Calculated properties

According to PET-MAD-S 1.6 (machine-learned potential), Ba4AlSn3 (Pmm2) has a Voigt–Reuss–Hill shear modulus of 16.50 GPa, an isotropic Young's modulus in the Voigt–Reuss–Hill (VRH) scheme of 41.41 GPa, a Poisson's ratio (Voigt–Reuss–Hill average) of 0.255, a longitudinal wave speed c_L in a polycrystal of 3.187 km/s, a polycrystalline shear wave velocity of 1.829 km/s and a Debye temperature (elastic) of 178.0 K.
At the rigid-ion Morse (force field) level, SrFe2TiO6 (R3) shows a Voigt–Reuss–Hill shear modulus of 75.61 GPa, an isotropic Young's modulus in the Voigt–Reuss–Hill (VRH) scheme of 197.1 GPa, an elastic tensor component C11 of 295.3 GPa, an elastic tensor component C12 of 130.4 GPa, an elastic tensor component C13 of 99.47 GPa and an elastic tensor component C33 of 263.4 GPa.
At the MACE-MPA-0 (machine-learned potential) level, Cu2ScAlO4 (P-3m1) shows a Voigt–Reuss–Hill shear modulus of 49.47 GPa, an isotropic Young's modulus in the Voigt–Reuss–Hill (VRH) scheme of 132.3 GPa, an elastic tensor component C11 of 196.4 GPa, an elastic tensor component C12 of 74.97 GPa, an elastic tensor component C13 of 87.51 GPa and an elastic tensor component C33 of 387.3 GPa.
When unstrained ZnO (P63mc) is measured, the Young's modulus is 123 GPa. When unstrained ZnO (zincite, P63mc) is measured, the shear modulus is 44.2 GPa (polycrystal, 298 K, 99% dense, ultrasonic interferometry). According to DFT-PBEsol, ZnO (R-3m) (using the NiO cell parameters) has a Voigt–Reuss–Hill shear modulus of 96.78 GPa, an isotropic Young's modulus in the Voigt–Reuss–Hill (VRH) scheme of 262.3 GPa, an elastic tensor component C11 of 425.1 GPa, an elastic tensor component C12 of 233.9 GPa, an elastic tensor component C13 of 246.9 GPa and an elastic tensor component C33 of 408.2 GPa.
At the MACE-MPA-0 (machine-learned potential) level, Pb2AlNbO6 (P4/mmm) shows a Voigt–Reuss–Hill shear modulus of 91.25 GPa, an isotropic Young's modulus in the Voigt–Reuss–Hill (VRH) scheme of 231.4 GPa, an elastic tensor component C11 of 293.7 GPa, an elastic tensor component C12 of 104.6 GPa, an elastic tensor component C13 of 113.7 GPa and an elastic tensor component C33 of 247.8 GPa.
Experimentally, unstrained CdS (P63mc) has a Young's modulus of 41 GPa (polycrystal, 298 K). Experimentally, unstrained CdS (hexagonal, P63mc) has a shear modulus of 15 GPa (polycrystal, 293 K). At the DFT (LDA) level, CdS (F-43m) (using the CdSe cell parameters) shows a Voigt–Reuss–Hill shear modulus of 19.70 GPa, an isotropic Young's modulus in the Voigt–Reuss–Hill (VRH) scheme of 50.45 GPa, an elastic tensor component C11 of 54.35 GPa, an elastic tensor component C12 of 30.19 GPa and an elastic tensor component C44 of 27.36 GPa.
According to PET-OMat-S (machine-learned potential), Fe2Co2Au3 (I4mm) has a Voigt–Reuss–Hill shear modulus of 36.93 GPa, an isotropic Young's modulus in the Voigt–Reuss–Hill (VRH) scheme of 102.3 GPa, an elastic tensor component C11 of 188.5 GPa, an elastic tensor component C12 of 119.3 GPa, an elastic tensor component C13 of 138.8 GPa and an elastic tensor component C33 of 168.2 GPa.
At the EAM (force field) level, Cu2PtNi (R3m) shows a Voigt–Reuss–Hill shear modulus of 47.72 GPa, an isotropic Young's modulus in the Voigt–Reuss–Hill (VRH) scheme of 128.7 GPa, an elastic tensor component C11 of 224.3 GPa, an elastic tensor component C12 of 113.6 GPa, an elastic tensor component C13 of 90.25 GPa and an elastic tensor component C33 of 240.5 GPa.
According to PET-OMat-S (machine-learned potential), Zr2TiNiSi4 (Pm) has a Voigt–Reuss–Hill shear modulus of 55.26 GPa and an isotropic Young's modulus in the Voigt–Reuss–Hill (VRH) scheme of 146.3 GPa.
At the SevenNet-l3i5 (machine-learned potential) level, B1 InN shows a Voigt–Reuss–Hill shear modulus of 84.75 GPa, an isotropic Young's modulus in the Voigt–Reuss–Hill (VRH) scheme of 214.9 GPa, an elastic tensor component C11 of 254.4 GPa, an elastic tensor component C12 of 104.4 GPa, an elastic tensor component C44 of 91.98 GPa and a Poisson's ratio (Voigt–Reuss–Hill average) of 0.268.
According to PET-OMat-S (machine-learned potential), ZnAsS (Pnma) has a Voigt–Reuss–Hill shear modulus of 19.26 GPa, an isotropic Young's modulus in the Voigt–Reuss–Hill (VRH) scheme of 50.04 GPa, a Poisson's ratio (Voigt–Reuss–Hill average) of 0.299, a longitudinal wave speed c_L in a polycrystal of 3.999 km/s, a polycrystalline shear wave velocity of 2.141 km/s and a Debye temperature (elastic) of 251.4 K.
At the MACE-MPA-0 (machine-learned potential) level, rock-salt TiO shows a Voigt–Reuss–Hill shear modulus of 70.86 GPa, an isotropic Young's modulus in the Voigt–Reuss–Hill (VRH) scheme of 191.8 GPa, an elastic tensor component C11 of 351.2 GPa, an elastic tensor component C12 of 150.8 GPa, an elastic tensor component C44 of 56.04 GPa and a Poisson's ratio (Voigt–Reuss–Hill average) of 0.353.
At the MACE-MPA-0 (machine-learned potential) level, Ag2GaAlO4 (P-3m1) shows a Voigt–Reuss–Hill shear modulus of 61.74 GPa, an isotropic Young's modulus in the Voigt–Reuss–Hill (VRH) scheme of 162.6 GPa, an elastic tensor component C11 of 241.5 GPa, an elastic tensor component C12 of 86.51 GPa, an elastic tensor component C13 of 67.08 GPa and an elastic tensor component C33 of 439.3 GPa.
Experiment gives SiO2 (P3121) a shear modulus of 44.3 GPa (295 K, Voigt-Reuss-Hill average of measured elastic constants). Experiment gives SiO2 (amorphous) a Young's modulus of 70 GPa (293 K). At the rigid-ion Morse (force field) level, SiO2 (R32) shows a Voigt–Reuss–Hill shear modulus of 23.46 GPa, an isotropic Young's modulus in the Voigt–Reuss–Hill (VRH) scheme of 62.80 GPa, an elastic tensor component C11 of 66.72 GPa, an elastic tensor component C12 of 35.17 GPa, an elastic tensor component C13 of 70.90 GPa and an elastic tensor component C33 of 243.6 GPa.
At the MACE-MPA-0+D3(BJ) (machine-learned potential) level, Ga2Al2GeO8 (C2/m) shows a Voigt–Reuss–Hill shear modulus of 87.10 GPa and an isotropic Young's modulus in the Voigt–Reuss–Hill (VRH) scheme of 220.0 GPa.
According to DFT-PBE, CsGeI3 (Pm-3m) (using the CsSnI3 cell parameters) has a Voigt–Reuss–Hill shear modulus of 6.72 GPa, an isotropic Young's modulus in the Voigt–Reuss–Hill (VRH) scheme of 15.91 GPa, an elastic tensor component C11 of 18.38 GPa, an elastic tensor component C12 of 3.40 GPa and an elastic tensor component C44 of 6.25 GPa.
According to PET-MAD-S 1.6 (machine-learned potential), WMo6 (Fmmm) has a Voigt–Reuss–Hill shear modulus of 104.3 GPa, an isotropic Young's modulus in the Voigt–Reuss–Hill (VRH) scheme of 262.8 GPa, a Poisson's ratio (Voigt–Reuss–Hill average) of 0.260, a longitudinal wave speed c_L in a polycrystal of 5.316 km/s, a polycrystalline shear wave velocity of 3.028 km/s and a Debye temperature (elastic) of 399.0 K.
At the DFT-PBEsol level, Ga4Sb3P (P-43m) (using the In4Sb3P cell parameters) shows a Voigt–Reuss–Hill shear modulus of 24.57 GPa, an isotropic Young's modulus in the Voigt–Reuss–Hill (VRH) scheme of 50.68 GPa, an elastic tensor component C11 of 45.59 GPa, an elastic tensor component C12 of 4.23 GPa, an elastic tensor component C44 of 27.57 GPa and a Poisson's ratio (Voigt–Reuss–Hill average) of 0.031.
According to PET-OMAD-S (machine-learned potential), Ti2NbW3Al10 (P4mm) has a Voigt–Reuss–Hill shear modulus of 55.84 GPa, an isotropic Young's modulus in the Voigt–Reuss–Hill (VRH) scheme of 147.7 GPa, an elastic tensor component C11 of 175.1 GPa, an elastic tensor component C12 of 157.6 GPa, an elastic tensor component C13 of 89.60 GPa and an elastic tensor component C33 of 224.4 GPa.
At the PET-OMAD-S (machine-learned potential) level, NaCl-type LaTe shows a Voigt–Reuss–Hill shear modulus of 14.88 GPa, an isotropic Young's modulus in the Voigt–Reuss–Hill (VRH) scheme of 41.99 GPa, an elastic tensor component C11 of 164.4 GPa, an elastic tensor component C12 of 35.17 GPa, an elastic tensor component C44 of 1.75 GPa and a Poisson's ratio (Voigt–Reuss–Hill average) of 0.411.
According to Stillinger-Weber (force field), CdZn5Te6 (P3m1) has a Voigt–Reuss–Hill shear modulus of 20.34 GPa, an isotropic Young's modulus in the Voigt–Reuss–Hill (VRH) scheme of 53.77 GPa, an elastic tensor component C11 of 81.97 GPa, an elastic tensor component C12 of 38.13 GPa, an elastic tensor component C13 of 33.74 GPa and an elastic tensor component C33 of 78.04 GPa.
At the MACE-MPA-0 (machine-learned potential) level, LuAg2GaO4 (P1) shows a Voigt–Reuss–Hill shear modulus of 40.61 GPa, an isotropic Young's modulus in the Voigt–Reuss–Hill (VRH) scheme of 109.7 GPa, an ω_max(Γ) of the simulation cell of 599.0 1/cm and an energy difference ΔE with respect to the C2/m ordered configuration of -7.453 meV per atom.
According to MACE-MPA-0+D3(BJ) (machine-learned potential), In2Ga2SSe3 (P3m1) has a Voigt–Reuss–Hill shear modulus of 14.35 GPa, an isotropic Young's modulus in the Voigt–Reuss–Hill (VRH) scheme of 35.36 GPa, an elastic tensor component C11 of 75.43 GPa, an elastic tensor component C12 of 27.93 GPa, an elastic tensor component C13 of 5.10 GPa and an elastic tensor component C33 of 20.27 GPa.
According to PET-OMat-S (machine-learned potential), LaMnAsBi (I4/mmm) has a Voigt–Reuss–Hill shear modulus of 38.97 GPa, an isotropic Young's modulus in the Voigt–Reuss–Hill (VRH) scheme of 96.16 GPa, an elastic tensor component C11 of 113.1 GPa, an elastic tensor component C12 of 49.24 GPa, an elastic tensor component C13 of 36.24 GPa and an elastic tensor component C33 of 82.75 GPa.
At the DFT-PBEsol level, RbSn2AsBr2 (P-6m2) (using the RbPb2AsBr2 cell parameters) shows a Voigt–Reuss–Hill shear modulus of 11.95 GPa, an isotropic Young's modulus in the Voigt–Reuss–Hill (VRH) scheme of 31.06 GPa, an elastic tensor component C11 of 35.74 GPa, an elastic tensor component C12 of 19.33 GPa, an elastic tensor component C13 of 18.25 GPa and an elastic tensor component C33 of 52.90 GPa.
At the DFT (LDA) level, Sn4C3Ge (P-43m) shows a Voigt–Reuss–Hill shear modulus of 71.62 GPa, an isotropic Young's modulus in the Voigt–Reuss–Hill (VRH) scheme of 176.5 GPa, an elastic tensor component C11 of 178.5 GPa, an elastic tensor component C12 of 75.44 GPa and an elastic tensor component C44 of 89.29 GPa.
According to MACE-MPA-0 (machine-learned potential), WMoO6 (C2/m) (remark: doubtful) has a Voigt–Reuss–Hill shear modulus of 110.3 GPa, an isotropic Young's modulus in the Voigt–Reuss–Hill (VRH) scheme of 279.0 GPa, an ω_max(Γ) of the simulation cell of 995.1 1/cm, a relative energy with respect to the Cmm2 (form 1) polymorph of 17.25 meV per atom, a Poisson's ratio (Voigt–Reuss–Hill average) of 0.265 and a longitudinal wave speed c_L in a polycrystal of 7.956 km/s.
According to PET-OMAD-S (machine-learned potential), SbIn2Bi3 (P-6m2) has a Voigt–Reuss–Hill shear modulus of 5.80 GPa, an isotropic Young's modulus in the Voigt–Reuss–Hill (VRH) scheme of 16.64 GPa, an elastic tensor component C11 of 41.48 GPa, an elastic tensor component C12 of 40.28 GPa, an elastic tensor component C13 of 42.70 GPa and an elastic tensor component C33 of 70.39 GPa.
At the PET-OMat-S (machine-learned potential) level, Cr3CN2 (Immm) shows a Voigt–Reuss–Hill shear modulus of 102.7 GPa and an isotropic Young's modulus in the Voigt–Reuss–Hill (VRH) scheme of 257.7 GPa.
At the Stillinger-Weber (force field) level, CdHgSTe (R3m) shows a Voigt–Reuss–Hill shear modulus of 20.70 GPa, an isotropic Young's modulus in the Voigt–Reuss–Hill (VRH) scheme of 54.71 GPa, an elastic tensor component C11 of 79.91 GPa, an elastic tensor component C12 of 38.36 GPa, an elastic tensor component C13 of 34.35 GPa and an elastic tensor component C33 of 85.63 GPa.
At the PET-OMat-S (machine-learned potential) level, BaCu2S2 (I4/mmm) shows a Voigt–Reuss–Hill shear modulus of 32.08 GPa, an isotropic Young's modulus in the Voigt–Reuss–Hill (VRH) scheme of 83.38 GPa, an elastic tensor component C11 of 131.4 GPa, an elastic tensor component C12 of 34.52 GPa, an elastic tensor component C13 of 43.57 GPa and an elastic tensor component C33 of 117.4 GPa.
At the PET-MAD-S 1.6 (machine-learned potential) level, In4AlN2As3 (C2) shows a Voigt–Reuss–Hill shear modulus of 40.47 GPa, an isotropic Young's modulus in the Voigt–Reuss–Hill (VRH) scheme of 104.7 GPa, a Poisson's ratio (Voigt–Reuss–Hill average) of 0.293, a hardness (Vickers, empirical estimate) of 6.110 GPa, a longitudinal wave speed c_L in a polycrystal of 4.863 km/s and a polycrystalline shear wave velocity of 2.631 km/s.